Compound; Symmetry; System; Method; Remark; Result; lab value
Ag3CuZnBeSi2Se7S; P1; -; DFT (r2SCAN); -; formation energy -0.49 eV/atom; -
Bi3Ti3O11; P2/c; -; r²SCAN with the gap of HSE06, with independent particles; -; "film's extinction coefficient k at 248 nm 1.27; film's refractive index n at 248 nm 3.04"; -
Nb3ScO6; R-3c; -; hybrid DFT (HSE06); -; static dielectric constant 14.2; -
MnHfSi2Se6; R3; -; HSE06+D3; -; theoretical band gap 1.72 eV; -
NbSb3O7; P-1; -; r²SCANh; -; formation energy -1.83 eV/atom; -
Ga2Zr; Cmmm; -; DFT (r2SCAN); -; volume 17.7 Å³/atom; volume = 17.69 Å³/atom (diffraction)
BiYTe3; R-3m; temperature: 600, bands: hse06, carriers: holes, doping: 19; phonons at Γ and the response to a field (r²SCAN+rVV10); -; "static permittivity, as AMSET was given it 34.9; polar phonon's effective energy 16 meV"; -
Ir7OsSc4Lu4; P-43m; -; DFT (PBEsol); -; "density 14.62 g/cm³; energy above competing phases 33 meV/atom; states at Fermi level 0.21 per eV per atom"; -
TiGe2O6; Pnnm; (110) surface; DFT (r2SCAN); -; surface energy 1.22 J/m2; -
CuBO2; I-42d; temperature: 300; Boltzmann equation in r²SCAN+U; -; "mean lattice thermal conductivity in r2SCAN+U at 300 K 10.0 W/(m K); lattice thermal conductivity in its worst direction at 300 K by the Boltzmann equation in r2SCAN+U 9.79 W/(m K); ratio of the best direction's lattice thermal conductivity to the worst's at 300 K by the Boltzmann equation in r2SCAN+U 1.05; mean width of the phonons, as a share of their frequency, at 300 K by the Boltzmann equation in r2SCAN+U 2.65 %; share of the lattice thermal conductivity that is tunnelling between modes at 300 K by the Boltzmann equation in r2SCAN+U 5.22 %"; -
V2MgCN2; P6_3/mmc; -; DFT (PBEsol); -; theoretical band gap 0.00 eV; -
Ge2ON2; Imm2; -; hybrid DFT (HSE06); -; theoretical band gap 4.25 eV; -
Nd6YGa; P4/mmm; -; DFT (r2SCAN); 4f moments left out; net magnetic moment 0.00 μB/atom; -
Heusler SnNi2Sc; Fm-3m; -; Eliashberg theory (on r²SCAN's linear response, with PBEsol's spin-orbit correction); -; "Sommerfeld coefficient γ in r2SCAN, with any correction for spin-orbit coupling 7.65 mJ/(mol K²); superconducting temperature by anisotropic Eliashberg theory in r2SCAN, with any correction for spin-orbit coupling 1.0 K; electron-phonon coupling λ 0.49; superconducting temperature by isotropic Eliashberg theory 0.9 K; London penetration depth without defects in r2SCAN, with any correction for spin-orbit coupling 61 nm; coherence length without defects in r2SCAN, with any correction for spin-orbit coupling 432 nm"; -
bixbyite-type Al2O3; -; -; hybrid DFT (HSE06); -; "highest vibration at Γ, without the longitudinal shift, in HSE06 826 cm⁻¹; strength of the strongest infrared line in HSE06 2177 km/mol per formula unit; strength per volume of all the infrared lines in HSE06 91.84 km/mol per Å³; share of the strongest infrared line in the strength of all, in HSE06 54 %; frequency of the strongest infrared line in HSE06 551 cm⁻¹"; Al2O3 (corundum, R-3c): highest zone-centre phonon = 751 cm⁻¹ (ceramic, Raman backscattering)
Al7Li; P4/mmm; -; DFT (r2SCAN); -; "spread of the superconducting gap over the Fermi surface in r2SCAN, with any correction for spin-orbit coupling 34 %; coherence length without defects in r2SCAN, with any correction for spin-orbit coupling 950 nm; product of λ and the phonons' mean square energy in r2SCAN, with any correction for spin-orbit coupling 403 meV²; logarithmic mean energy of the phonons that couple 26.1 meV"; -
Hg2GeSiP4; I-4; -; hybrid DFT (HSE06); -; "theoretical least direct gap 1.43 eV; density 5.98 g/cm³; energy above competing phases 0 meV/atom"; -
CuHfSi; Pnma; gap: HSE06, wavelength: 248, period: 100, width: 30, height: 150; r²SCAN, with independent particles; -; "film's refractive index n at 248 nm 2.48; film's extinction coefficient k at 248 nm 2.22"; -
Al7MgCu24S32; Cmm2; -; DFT (r2SCAN); -; "width of the clear window above the lowest plasmon 0.39 eV; width of the hyperbolic range of photon energy 0.00 eV; chroma C* 35; lightness L* 31; redness a* 35; yellowness b* -4"; -
InAl3P4; Pmn21; (010) surface; DFT (r2SCAN); -; ionization energy 5.75 eV; -
Ga4V2O9; P-3c1; -; r²SCAN+U; -; net magnetic moment 0.00 μB/atom; -
ilmenite-type ZnSnO3; R-3; -; r²SCAN with the gap of HSE06, with independent particles; -; "highest principal long-wave refractive index 1.97; energy of the single oscillator that stands for its dispersion 9.4 eV"; -
LaSbTe; P4/nmm; -; r²SCAN+rVV10; -; volume 31.1 Å³/atom; -
Be2MgCa2P2S2; P-3m1; -; HSE06+D3; -; "theoretical least direct gap 2.81 eV; density 2.69 g/cm³; energy above competing phases 56 meV/atom"; -